orthorhombic LaWO3N in No. 46 was studied in r2SCAN, where its theoretical energy gap equals 3.45 eV. Within r2SCAN, PdRhO4 in P2/m is found to have a volume per atom of 10.4 Å³ per atom. Within r2SCAN, beta-Sn in I41/amd is found to have a volume per atom of 27.6 Å³ per atom. In experiments on it, the volume is 27.06 Å³/atom (298 K, diffraction). Within r2SCAN+U, monoclinic FeNbBr6 in No. 5 is found to have a magnetic moment per atom of 0.38 μB/atom. Within r2SCAN, Na2TiO3 in C2/c is found to have a formation energy from the elements of -2.66 eV per atom. In experiments on Na2TiO3 (phase not stated), the formation enthalpy is -1591.2 kJ/mol, or -2.7486 eV/atom (298 K). Within r2SCAN+U, orthorhombic Sr4NiRuO8 in No. 65 is found to have a density of 5.63 g/cc. Within r2SCAN+rVV10, BiGaO3 in Cm is found to have a lowest optical phonon frequency at Γ of 81 cm⁻¹ and a highest Γ-point phonon frequency without LO–TO splitting of 655 cm⁻¹. AcAuNb2O7 in P4/mmm was studied in HSE06, where its theoretical energy gap equals 1.56 eV. cubic Na2Be2O3 in No. 199 was studied in HSE06, where its formation energy from the elements equals -2.15 eV per atom. La3Cu2Br2 in P-6m2 was studied in r2SCAN, where its bulk modulus B0 equals 41 GPa. La8Ni4Br7 in C2/m was studied in r2SCAN, where its density equals 6.00 g/cc, its ΔE vs. competing phases equals 6 meV atom⁻¹, its atomization energy per atom equals 4.46 eV per atom and its DOS at the Fermi level equals 0.25 per eV per atom. Within r2SCAN, monoclinic Na5BiO4 in No. 8 is found to have a magnetic moment per atom of 0.00 μB/atom. Within r2SCAN, tetragonal Nb3O2 in No. 123 is found to have a formation energy from the elements of -1.53 eV per atom. Ho4Ni3Bi4 in P-43m was studied in PBE, where its density equals 10.40 g/cc, its ΔE vs. competing phases equals 20 meV atom⁻¹ and its DOS at the Fermi level equals 0.121 per eV per atom. hexagonal Cs3Si5H in No. 194 was studied in G0W0 with the Bethe-Salpeter equation (from r2SCAN), where its G0W0-BSE energy of the first direct exciton equals 2.42 eV and its theoretical exciton binding energy included in the optical gap equals 0.60 eV. Within r2SCAN, orthorhombic Cs4AgHgO4 in No. 65 is found to have a maximum local magnetic moment of 0.39 Bohr magnetons, a magnetisation μ0M of 0.04 T, an unsigned degree of spin polarisation at EF of 97 % and an energy advantage of parallel spin alignment over the best alternative arrangement of 0.0 meV per magnetic atom. orthorhombic FeScO3 in No. 62 was studied in r2SCAN+U, where its volume per atom equals 11.2 Å³ per atom. Within r2SCAN, rhombohedral SrReN3 in No. 160 is found to have a density of 8.10 g/cc, a ΔE vs. competing phases of 84 meV atom⁻¹ and an atomization energy per atom of 5.35 eV per atom. Within an optimally tuned hybrid with spin-orbit coupling, defect chalcopyrite CdAl2Se4 in No. 82 is found to have a theoretical energy gap of 3.63 eV. In the lab, it shows a band gap of 3.07 eV (single crystal, 85 K, transmittance and reflectance). Within r2SCAN, orthorhombic LiNiAl2 in No. 63 is found to have a bulk modulus B0 of 67 GPa. 1T-MnS2 was studied in r2SCAN, where its volume per atom equals 19.5 Å³ per atom. Experimentally, MnS2 (Pa-3) has a volume of 18.76 Å³/atom (diffraction). Within PBE, monoclinic Li2MnS3 in No. 12 is found to have a magnetic moment per atom of 0.00 μB/atom. Within PBE, cubic Sr4Fe3ZrO12 in No. 204 is found to have a density of 5.36 g/cc, a ΔE vs. competing phases of 34 meV atom⁻¹, an atomization energy per atom of 5.52 eV per atom and a DOS at the Fermi level of 0.11 per eV per atom. triclinic FeBr3 in No. 1 was studied in PBE, where its maximum local magnetic moment equals 3.55 Bohr magnetons, its magnetisation μ0M equals 0.18 T and its energy advantage of parallel spin alignment over the best alternative arrangement equals -166 meV per magnetic atom. Experiment gives FeBr3 (R-3) an ordered moment of 4.9 μB (single crystal, for Fe, 4.8 K, single-crystal neutron diffraction). orthorhombic InIr3S5 in No. 31 was studied in r2SCAN, where its modulus of elasticity in shear equals 81 GPa and its Young's modulus of elasticity equals 203 GPa. cubic CrF3 in No. 221 was studied in r2SCAN+U, where its density equals 3.27 g/cc. In the lab, CrF3 (R-3c) shows a density of 3.8 g/cm³ (288 to 298 K). monoclinic KBiF4 in No. 4 was studied in r2SCAN, where its ΔE vs. competing phases equals 21 meV atom⁻¹. Within mBJ, CsLuCd2Te4 in P3m1 is found to have a theoretical TB-mBJ direct–fundamental bandgap difference ΔEg of 0.02 eV. orthorhombic Ni3Al6Si in No. 42 was studied in r2SCAN, where its modulus of elasticity in shear equals 79 GPa and its Young's modulus of elasticity equals 197 GPa. Within r2SCAN, orthorhombic MgTa2O4 in No. 58 is found to have a magnetic moment per atom of 0.00 μB/atom. Within the learned potential PET-MAD, orthorhombic LuPaPt2 in No. 38 is found to have a MLIP energy of the lowest competing structure found relative to the crystal (both relaxed with the same MLIP) of -9 meV atom⁻¹. Within r2SCAN, Ca2MgP2 in Ibam is found to have a magnetic moment per atom of 0.00 μB/atom.